First-principles data

## Ta4Rh5 intermetallic, film with its surfaces parallel to the (100) planes, parent-cubic {110} orientation, thickness of about 8 Å, with replacement of the outermost rhodium by ruthenium
DFT (r2SCAN) results
density of states within about 0.2 eV of the Fermi energy: 0.793 states/eV per atom

## RhCuAl2 intermetallic [Fm-3m, no. 225], neutral copper-on-aluminum antisite defect (CuAl), simulation box of 32 atoms
DFT-PBEsol results
density of states within about 0.4 eV of the Fermi energy: 0.369 states/eV per atom

## β-aluminum titanate [Cmcm, no. 63]
HISS results
theoretical width of the largest electronic gap close to EF: 5.563 eV
theoretical HOMO-LUMO energy gap ΔEHL: 5.563 eV

## Zr5Si3 [Fmmm], Hf substituting for Zr (14-fold site), 1 in 20
DFT (LDA) results
remark: doubtful: it includes the strain energy of another functional's geometry
substitution energy E_sub: 0.1 eV

## Mo2SSe2Te [P-6m2, no. 187], neutral sulfur vacancy (VS), simulation box of 36 atoms
r2SCAN+rVV10 results
remark: doubtful: the moment doesn't fit the electron count, so bands are partly filled on this k-mesh
net spin magnetic moment per cell: 2.125 μB
maximum local spin moment: 0.490 μB

## Ti6FeIn2 [P-62m], W substituting for Ti (13-fold site), 1 in 18
hybrid DFT (HSE06) results
density of states within about 0.4 eV of the Fermi energy: 0.632 states/eV per atom

## RhCu4Al5 intermetallic [P4/m, no. 83], (110) face, 18.6 Å thick
DFT (r2SCAN) results
work function Φ: 4.2 eV

## sanmartinite (zinc tungstate), copper-for-tungsten substitution (CuW), 1 out of 4
DFT (r2SCAN) results
theoretical width of the largest electronic gap close to EF: 2.049 eV
theoretical HOMO-LUMO energy gap ΔEHL: 0.329 eV

## Pt8Cu intermetallic [I4/mmm, no. 139], neutral copper-on-platinum antisite defect (CuPt) (next to 2 Cu and 10 Pt), simulation box of 27 atoms
DFT-PBEsol results
density of states within about 0.4 eV of the Fermi energy: 1.255 states/eV per atom

## ZrPd2Au [I4/mmm], Cu substituting for Pd, 1 in 16
hybrid DFT (HSE06) results
density of states within about 0.4 eV of the Fermi energy: 0.275 states/eV per atom

## MgV2HfO6 (magnesium vanadium hafnium oxide) [R3, no. 146]
DFT (r2SCAN) results
maximum local spin moment: 1.661 μB

## Sc4Pt2AgZn [R-3m], (11-20) surface, 11.6 Å film
optPBE-vdW results
remark: doubtful: it includes the strain energy of another functional's geometry
surface energy per unit area: 1.3 J/m2

## Ag4BiSb3O4S4 [I4mm, no. 107]
vdW-DF2 results
remark: doubtful: it includes the strain energy of another functional's geometry
ΔH_mix relative to AgBiOS (P4/nmm) and AgSbOS (P4/nmm): -5.851 meV/atom

## Ag2HgSI2 [Cmc21, no. 36], (100) face, 13.6 Å thick
hybrid DFT (HSE06) results
ionization energy: 6.6 eV

## Nb5SiAs2 [C2/c, no. 15], neutral interstitial hydrogen (H(i)), 32-atom cell, chemical potentials of the pure elements
SOGGA results
remark: doubtful: it includes the strain energy of another functional's geometry
formation energy E_f: -0.1 eV

## Sc2VAlO6 [R3]
PBEsol+DMFT results
maximum long-time d-shell magnetic moment in the paramagnetic phase: 1.927 μB
largest instantaneous d-shell magnetic moment: 2.139 μB

## beta-CuCNS [P63mc, no. 186], bismuth-for-copper substitution (BiCu), 1 out of 8
DFT-PBEsol results
theoretical width of the largest electronic gap close to EF: 0.701 eV
theoretical HOMO-LUMO energy gap ΔEHL: 0.701 eV
measured: undoped CuCNS (P63mc): band gap 3.6 eV

## TaMoCN [P-3m1, no. 164], neutral tantalum-on-molybdenum antisite defect (TaMo), simulation box of 32 atoms
DFT (r2SCAN) results
mean radial displacement of the defect's first coordination shell (positive outward): 0.007 Å
maximum atomic displacement in the host lattice: 0.030 Å

## Ag2BrCl3 [Pm, no. 6], two-dimensional structure, layer count 3
r2SCAN+D3(BJ) results
theoretical electronic band gap: 0.0 eV

## CuInAl4O8 (copper indium aluminum oxide) [F-43m, no. 216], neutral oxygen vacancy (VO) (next to 3 Al and 1 Cu), 28-atom cell, chemical potentials of the pure elements
DFT-PBEsol results
formation energy E_f: 5.0 eV

## V5B2C [I4/mcm, no. 140]
DFT-PBEsol results
density of states within about 0.4 eV of the Fermi energy: 0.496 states/eV per atom
G_VRH: 207.3 GPa
aggregate Young's modulus Y (VRH): 498.3 GPa
elastic modulus C11: 603.4 GPa
elastic modulus C12: 95.56 GPa
elastic modulus C13: 159.8 GPa

## Hf5MnSb2 [I4/mcm], (101) surface, 4.9 Å film
SevenNet-l3i5 (machine-learned potential) results
surface energy per unit area: 1.0 J/m2

## Mg5Rh6Bi intermetallic, film with its surfaces parallel to the (010) planes, thickness ≈ 13 Å, indexed as {110} in the underlying cubic cell
hybrid DFT (HSE06) results
work function Φ: 4.2 eV

## GaAlNAs [P2221, no. 17], (110) face, 7.1 Å thick
r2SCAN+rVV10 results
theoretical electronic band gap: 1.0 eV

## Ba6Ni5O15 [R32]
r2SCAN+rVV10 results
maximum local spin moment: 1.646 μB

## ScIn2AlN4 (scandium indium aluminum nitride) [R-3m, no. 166], neutral aluminum-on-indium antisite defect (AlIn), 32-atom cell, chemical potentials of the pure elements
vdW-DF results
remark: doubtful: it includes the strain energy of another functional's geometry
formation energy E_f: -3.2 eV

## Hf2Rh intermetallic [Fd-3m, no. 227], neutral hafnium-on-rhodium antisite defect (HfRh), simulation box of 24 atoms
MS-B86bl results
density of states within about 0.4 eV of the Fermi energy: 0.849 states/eV per atom

## Sr2ScO3F [P4/nmm, no. 129], (100) face, 10.1 Å thick
DFT-PBEsol results
ionization energy: 4.0 eV

## actinium oxybromide (AcOBr) [P4/nmm, no. 129], (101) face, 11.1 Å thick
DFT (LDA) results
remark: doubtful: it includes the strain energy of another functional's geometry
surface energy per unit area: 0.9 J/m2

## CsKO [C2/m], (001) surface, 6.8 Å film
DFT (LDA) results
electron affinity (EA): 1.7 eV

## MgCd2S2Se [Imm2, no. 44]
r2SCAN+SOC results
V/N: 26 Å3/atom

## YScN2 (yttrium scandium nitride) [I41/amd, no. 141], (110) face, 13.3 Å thick
DFT-PBEsol results
ionization energy: 3.1 eV